Simulation summary

| Crystal | Symmetry | Functional | Remark | Atomic volume [Å³ per atom] | experimental value |
|---|---|---|---|---|---|
| GeTe4Zr | Cmc21 | RPBE | it relaxed far from the starting structure | 41.6 | volume = 29.04 Å³/atom (150 K, diffraction) |
| ClH4N phase III | - | PBE0 | - | 9.6 | - |
| EuCd2P2 | P-3m1 | r2SCAN+D3 | - | 22.7 | - |
| Al4W | Cm | OFR2 | - | 15.8 | - |
| rock-salt AsTm | - | vdW-DF2 | - | 25.4 | volume = 23.28 Å³/atom (diffraction) |
| C49 Si2Zr | - | LDA | - | 16.0 | volume = 16.71 Å³/atom (diffraction) |
| rock-salt CaTe | - | rVV10 | - | 32.8 | volume = 31.93 Å³/atom (diffraction) |
| B20 GeRu | - | r²SCAN | - | 14.3 | - |
| post-perovskite CaO3Pt | - | rVV10 | - | 11.9 | volume = 11.40 Å³/atom (diffraction) |
| CuHg(SeO3)2 | P21/c | revPBE+D3 | - | 14.8 | volume = 14.51 Å³/atom (293 K, diffraction) |
| rhombohedral Sb | R-3m | r²SCAN | - | 31.6 | volume = 29.99 Å³/atom (78 K, diffraction) |
| YAB (YAl3(BO3)4) | R32 | LDA | - | 8.7 | volume = 9.02 Å³/atom (diffraction) |
| tetragonal scheelite BiO4V | - | vdW-DF-cx | - | 12.7 | BiO4V (Pbcn): volume = 13.46 Å³/atom (diffraction) |
| CsCl-type LuPd | Pm-3m | AM05 | - | 19.6 | volume = 19.91 Å³/atom (diffraction) |
| cubic Laves phase Al2Ca | - | SCAN | - | 21.1 | volume = 21.49 Å³/atom (diffraction) |
| Br3Mo | Pmmn | PBEsol | - | 29.8 | volume = 28.53 Å³/atom (diffraction) |
| NaO4V2 | C2/c | PBE0 | - | 11.8 | volume = 11.58 Å³/atom (293 K, diffraction) |
| kyawthuite (BiO4Sb) | - | optB88-vdW | - | 13.4 | volume = 12.86 Å³/atom (293 K, diffraction) |
| Ca2CuO3 | Immm | optB88-vdW | - | 12.5 | volume = 12.56 Å³/atom (diffraction) |
| perovskite O3TiY | - | HSEsol | - | 11.2 | volume = 11.55 Å³/atom (293 K, diffraction) |
| orthorhombic PdTi martensite | - | rVV10 | - | 16.0 | PdTi (Pm-3m): volume = 16.08 Å³/atom (diffraction) |
| GdH2NO5 | P21 | optB88-vdW | - | 10.1 | volume = 10.11 Å³/atom (296 K, diffraction) |
| phenakite-type Li2MoO4 | - | r2SCAN+D4 | - | 13.3 | volume = 13.49 Å³/atom (150 K, diffraction) |
| BiCuOSe | P4/nmm | HSE06 | - | 17.3 | - |
| hexagonal WC | P-6m2 | revPBE | - | 10.6 | volume = 10.38 Å³/atom (diffraction) |
| Cs2Hg6S7 | P42nm | PBE0 | - | 28.2 | volume = 27.62 Å³/atom (215 K, diffraction) |
| Hg2O4S | P2/c | revPBE | - | 21.2 | volume = 16.61 Å³/atom (diffraction) |
| Co2FeSi | Fm-3m | MACE-MPA-0 (a learned potential that was trained on PBE), at its own relaxed structure and not DFT's | - | 11.1 | - |
| BaEr2O5Zn | Pnma | r²SCAN | - | 13.4 | volume = 13.72 Å³/atom (diffraction) |
| cubic Laves phase Al2Gd | - | vdW-DF2 | - | 21.4 | - |
| Au3Tm | Pmmn | PBE | - | 19.6 | volume = 18.83 Å³/atom (diffraction) |
| MnP-type IrSi | Pnma | AM05 | - | 13.9 | volume = 13.99 Å³/atom (diffraction) |